Calculated properties

crystal; symmetry; theory; mean atomic volume [Å3/atom]; observed
tetragonal Cd (cadmium metal); No. 139; PBEsol; 21; Cd (P63/mmc): volume = 21.59 Å³/atom (diffraction)